First-principles data

The point defect B_C (site 2 of 6) in trigonal SnSi5C6 (P3m1) (1 in 24) was studied in GGA-PBE (remark: doubtful: it includes the strain energy of another functional's geometry), where its substitution energy equals 1.60 eV. The (11-20) surface of AlB2-type HfB2 (P6/mmm) (6.3 Å film) was studied in GGA-PBEsol, where its surface energy per unit area equals 3.96 J m-2. The (110) surface of Ta2V3CN4 (I4/mmm) (4.2 Å film) was studied in r²SCAN (remark: doubtful: it includes the strain energy of another functional's geometry), where its surface energy per unit area equals 1.21 J m-2. cubic BiNb6Sb (Pm-3) was studied in r²SCAN, where its bulk modulus K equals 174 GPa. Within PET-OMAD-S (machine-learned potential), rhombohedral ordered PbS0.5Se0.5 (R-3m) is found to have an average volume per atom of 27.1 Å³/atom. Within PBE+D3(BJ), a sheet of NbW3S4Se4 (R3m) (2 layers) is found to have a cleaving energy of 0.68 J m-2. Within SevenNet-l3i5 (machine-learned potential), gamma′-Co3Nb is found to have an average volume per atom of 12.2 Å³/atom. The neutral point defect O_i in monoclinic Al6MoTi (C2/m) (24-atom cell, from the pure elements) was studied in GGA-PBE, where its formation energy E_f equals -1.82 eV. In4P2AsSb (Cm) was studied in GGA-PBEsol, where its lowest zone-center optical phonon frequency (negative if imaginary) equals 35.53 cm-1. Within GFN1-xTB (tight binding), wurtzite AlAs (P63mc) is found to have an elastic tensor component C44 of 22.10 GPa. Within GGA-PBE, the (11-20) surface of CuInSSe (P3m1) (8.0 Å film) (remark: doubtful: it includes the strain energy of another functional's geometry) is found to have a surface energy per unit area of 0.21 J m-2. rhombohedral Al2CTe (R3m) was studied in GGA-PBEsol, where its lowest zone-center optical phonon frequency (negative if imaginary) equals 107.9 cm-1. Within rev-vdW-DF2, α-tungsten diphosphide(100) surface (11.2 Å film) is found to have a vacuum work function of 4.90 eV. Within GGA-PBE, orthorhombic molybdenum hemicarbide(010) surface (12.1 Å film) is found to have a surface energy per unit area of 2.99 J m-2. rhombohedral NaSbTe2(11-20) surface (R-3m) (8.7 Å film) was studied in PBE0@PBE, where its CBM depth below vacuum equals 3.21 eV. In experiments on CoBa2O4 (Pnma), a = 7.65, b = 5.85, c = 10.337 Å (diffraction, on the paper's own axes). Within GGA-PBEsol, orthorhombic CoBa2O4 (Pnma) (remark: not the ground state) is found to have a unit cell dimension a of 7.561 angstrom, a b lattice parameter of 5.805 angstrom and a cell length c of 10.40 angstrom. Within PET-OMat-S (machine-learned potential), monoclinic In3AlP2As2 (Pm) is found to have a Hill-averaged shear modulus G_H of 30.90 GPa, a VRH-averaged elastic modulus E of 78.61 GPa and an enthalpy of mixing ΔH_mix from the Pmn21 end members In2PAs and Al2PAs of 6.512 meV/atom. Within GGA-PBE, the point defect Ti_V in hexagonal VNb4C2N3 (P-6m2) (1 in 4) is found to have a substitution energy of -0.10 eV. The neutral point defect Ge_i in beta-trigermanium tetranitride (P63/m) (28-atom cell) was studied in RPBE (remark: doubtful), where its total spin magnetic moment of the cell equals 0.389 μB and its highest spin moment of any atom equals 0.077 μB. Within HSE06@PBE, monoclinic BaSeS(010) surface (Cc) (9.9 Å film) is found to have a CBM depth below vacuum of 2.75 eV. rhombohedral Al3In2P3As2(11-20) surface (R3m) (6.1 Å film) was studied in revPBE+D3(BJ) (remark: doubtful: it includes the strain energy of another functional's geometry), where its surface energy per unit area equals 1.08 J m-2. As measured, MoS2 (P63/mmc) has an electron affinity of 4 eV. Within LDA, a two-dimensional structure of 3R-moly disulfide (R3m) (3 layers) (remark: doubtful) is found to have a CBM depth below vacuum of 4.48 eV. In experiments on GaZn2CuS4 (I-42m), a = 5.363, c = 10.587 Å (299 K, diffraction). stannite GaZn2CuS4 was studied in GGA-PBEsol, where its unit cell dimension a equals 5.324 angstrom and its cell length c equals 10.59 angstrom. In experiments on TiO2 (anatase, I41/amd), the electron affinity is 3.9 eV. Within GGA-PBEsol, a (110)-oriented surface of anatase (titanium(IV) oxide) (5.3 Å film) is found to have a CBM depth below vacuum of 4.42 eV.